Computed values

Crystal, Space group, Functional, Average volume per atom [Å³ per atom], observed
B2 ZnY, -, r2SCAN meta-GGA, 22.7, volume = 22.56 Å³/atom (diffraction)
GeP2Br2, P2_1, r2SCAN+rVV10, 26.9, -